Computed values

- orthorhombic AcGaN2 (Pmmn): DFT-r2SCAN calculated band gap 0.51 eV
- orthorhombic Zn2TaN3 (Cmc21): DFT-HSE06 calculated band gap 3.61 eV [measured: Zn2TaN3 (alloy, P63mc): band gap = 2.4 eV (film, UV-Vis absorption)]
- sulvanite-type copper vanadium telluride: DD-r2SCANH with spin-orbit coupling calculated band gap 1.06 eV
- HfZr2Al12C12 (P-31m), start: HSE06: GW (G₀W₀@HSE06) calculated band gap 0.62 eV
- ScInO3 (R-3): DFT-HSE06 calculated band gap 4.92 eV
- Al2Ti3Se8Br2 (R-3m): r2SCAN+rVV10 calculated band gap 0.39 eV
- K2CaSi4O10 (P-1): DFT-HSE06 calculated band gap 6.28 eV
- orthorhombic yttrium oxytelluride (Amm2): DD-r2SCANH with spin-orbit coupling calculated band gap 2.52 eV
- monoclinic Ti7Ge16OsO48 (P2): DFT-HSE06 calculated band gap 2.07 eV
- monoclinic AgHgVO4 (P21/c): DFT-HSE06 calculated band gap 2.55 eV
- triclinic Lu8Si4O19(O2) (P1): PBE0 calculated band gap 6.80 eV
- monoclinic MgSc2Si2O8 (P21/c): DFT-HSE06 calculated band gap 6.57 eV
- orthorhombic Cs2SrSiO4 (Pca21): DFT-HSE06 calculated band gap 5.24 eV
- NbVO2(AsO4)2 (P4/n): DFT-HSE06 calculated band gap 3.55 eV
- orthorhombic Sr2ZrSnSi2O10 (Pna21): DFT-HSE06 calculated band gap 5.58 eV
- Mg3Be4Te7 (P21): DD-RSH-CAM with spin-orbit coupling calculated band gap 3.27 eV